We ran optB88-vdW on gamma-InSe (R3m) and found that its bulk modulus K is 26 GPa. When InSe (R3m) is measured, the bulk modulus is 35 GPa (3-layer polytype, ultrasonic measurement). We ran PBEsol on B2 YRh (Pm-3m) and found that its bulk modulus K is 122 GPa. When cubic Cu (Fm-3m) is calculated with PBE+D3(BJ), the bulk modulus K is 168 GPa. In experiments on it, the bulk modulus is 138 GPa (fcc). We ran PBEsol on monoclinic ZnSnSi2O7 (C2) and found that its bulk modulus K is 164 GPa. When tetragonal Fe2Pt3Co3 (P4mm) is calculated with MACE-MPA-0 (machine-learned potential), the bulk modulus K is 219 GPa. We ran PET-MAD-S 1.6 (machine-learned potential) on monoclinic In2GaAl3N6 (Cm) and found that its bulk modulus K is 180 GPa. We ran MACE-MPA-0 (machine-learned potential) on rhombohedral ZrSi5N8 (R-3m) and found that its bulk modulus K is 251 GPa. When monoclinic ordered In0.5Al1.5O3 (Pm) is calculated with MACE-MPA-0 (machine-learned potential), the bulk modulus K is 136 GPa. We ran r2SCAN on CaF2-type CoSi2 and found that its bulk modulus K is 197 GPa. In the lab, CoSi2 (Fm-3m) shows a bulk modulus of 158 GPa (298 K, 660 Å film on Si(100), from fitted C11 and C12, Brillouin scattering). We ran PET-OMat-S (machine-learned potential) on AuCuSn2 (P-3m1) and found that its bulk modulus K is 70 GPa. We ran r2SCAN on cubic Sc (Fm-3m) and found that its bulk modulus K is 51 GPa. Experiment gives Sc (P63/mmc) a bulk modulus of 56.6 GPa (CRC Handbook value). We ran PBEsol on tetragonal CdPdO2 (P4/mmm) and found that its bulk modulus K is 150 GPa.